a (110)-oriented W₂Mo surface in #67 (5.1 Å thick film) was studied in PBE, where its DOS near EF (about ±0.2 eV) equals 1.037 states/eV per atom.
LiBaBi in #187 was studied in PBEsol, where its V/N equals 32.6 Å³/atom.
Within PBE, a neutral Ca vacancy (next to 6 Ge) in CaGaGe in #194 (36-atom supercell) is found to have a DOS near EF (about ±0.4 eV) of 0.165 states/eV per atom.
Within AM05, a (110)-oriented TiGeSi surface in #22 (8.5 Å thick film) (remark: doubtful: it includes the strain energy of another functional's geometry) is found to have a surface energy σ of 2.14 J/m^2.
Sn₃GeS₆Se₂ in #1 was studied in r2SCAN, where its ⟨ε∞⟩ equals 5.382 and its static refractive index n(0) averaged over directions equals 2.320.
Within PBEsol, the (100) surface of orthorhombic TiNiSi in Pnma (6.1 Å film) is found to have a surface energy σ of 2.90 J/m^2.
Neutral Cu at an interstitial site in Pb₂SnO₃ in #11 (24-atom simulation cell, with respect to the elemental phases) was studied in PBE (remark: doubtful: it includes the strain energy of another functional's geometry), where its formation energy equals 2.20 eV.
A free-standing 2D crystal of Au₂WS₄ in #111 (number of layers: 3) was studied in HSE06@PBE, where its conduction band minimum below the vacuum level equals 4.05 eV.
NbN (niobium nitride) in #109 was studied in PBEsol, where its ΔEf equals -1.34 eV/atom. As measured, NbN (phase not stated) has a formation enthalpy of -59 kcal/mol (298 K).
Te on the Cl site in Cs₂AgYCl₆ in #139 (1/18 substitution) was studied in PBEsol, where its substitutional energy equals 3.18 eV.
Within PBEsol, a (100)-oriented TiSi2-type titanium digermanide surface (5.0 Å thick film) is found to have a mean nearest-neighbour distance of 2.505 Å, a z_max − z_min of the slab's atomic positions of 3.425 Å and a shortest interatomic contact of 2.460 Å.
A neutral Ge-on-Si antisite (site 3 of 7) in GeSi7 in P1 (32-atom cell) was studied in PBE, where its calculated maximum gap around the Fermi energy equals 0.565 eV and its calculated HOMO-LUMO gap equals 0.565 eV.
Within PBEsol0, ordered PbTe₀.₅Se₀.₅ in #123 (remark: doubtful: it includes the strain energy of another functional's geometry) is found to have a formation energy referenced to the Fm3̄m phases of PbSe and PbTe of 41.96 meV per atom.
a (112̄0)-oriented MgCdZn₂S₄ surface in #160 (9.8 Å thick film) was studied in HSE06, where its calculated bandgap energy equals 3.43 eV.
CoPt3Cu2 in P3m1 was studied in MACE-MPA-0 (machine-learned potential), where its K0 equals 205 GPa.
A neutral Te-on-Mo antisite in TaMoS3Te in P3m1 (24-atom cell, from the pure elements) was studied in MACE-MPA-0 (machine-learned potential) (remark: doubtful: it includes the strain energy of another functional's geometry), where its formation energy equals 4.22 eV.
The (10-10) surface of Cu5Zn in P-3m1 (8.8 Å film) was studied in BLYP, where its work function equals 4.05 eV.
Within LDA, dolomite CaMgC2O6 in R-3 is found to have a V/N of 10.4 Å³/atom. Experiment gives CaMgC2O6 (R-3) a volume of 10.67 Å³/atom (diffraction).
Within PET-MAD-S 1.6 (machine-learned potential), ThSc₃ in #221 is found to have a Hill shear modulus of 20.62 GPa, a Hill Young's modulus EH of 55.12 GPa, a highest zone-center phonon frequency of the computed cell of 188.3 cm⁻¹, an alloy formation energy referenced to the Fm3̄m phases of thorium and scandium of -35.70 meV per atom, a Hill-averaged Poisson ratio of 0.337 and a polycrystalline longitudinal sound velocity of 3.833 km/s.
InGa₂P₃ in #36 was studied in PBE, where its highest zone-center phonon frequency of the computed cell equals 356.9 cm⁻¹ and its formation energy referenced to the P63mc phases of GaP and InP equals 7.272 meV per atom.
Within PBE, YMn₆Sn₃SiGe₂ in #187 is found to have a V/N of 15.9 Å³/atom.
Y₄AlGaN₆ in #146 was studied in PET-OMat-S+D3(BJ) (machine-learned potential), where its K0 equals 124 GPa.
Within PET-OMAD-S (machine-learned potential), Bi on the S site in shandite-type Rh₃Sn₂S₂ (1/8 substitution) is found to have a substitutional energy of 1.69 eV.
Within PBEsol, neutral Si on the Mo site in ordered W₀.₅Mo₀.₅Si₂ in #123 (24-atom supercell) is found to have a DOS near EF (about ±0.4 eV) of 0.275 states/eV per atom.
a (100)-oriented PdAuSn₈ surface in #21 (6.6 Å thick film) was studied in r2SCAN, where its surface energy σ equals 0.42 J/m^2.
Within PBE, ordered InP₀.₅Sb₀.₅ in #160 is found to have a DOS near EF (about ±0.2 eV) of 0.054 states/eV per atom.
The (110) surface of zinc-blende GaSb in F-43m (17.6 Å film) was studied in PBE, where its conduction band minimum below the vacuum level equals 4.08 eV. In experiments on the (110) surface of GaSb (F-43m), the electron affinity is 4.06 eV (single crystal, (110) face, photoelectric threshold minus gap).
a (100)-oriented CoNiGeSi surface in #4 (9.0 Å thick film) was studied in revPBE (remark: doubtful: it includes the strain energy of another functional's geometry), where its surface energy σ equals 0.73 J/m^2.
ordered Sb₂Se₀.₅Te₂.₅ in #10 was studied in r2SCAN+D3(BJ), where its avg. interlayer spacing equals 10.27 Å.
Within PBE, Bi₂TiWO₈ in #5 is found to have a cell parameter a of 7.118 Å, a cell length b of 11.45 Å and a c-axis lattice parameter of 5.048 Å.
Within LDA, the (110) surface of ZrTiSi4 in F222 (8.5 Å film) is found to have a calculated bandgap energy of 0.00 eV.
Within PBEsol, the (110) surface of K2HgO2 in I4/mmm (8.3 Å film) is found to have a valence band maximum below the vacuum level of 4.21 eV.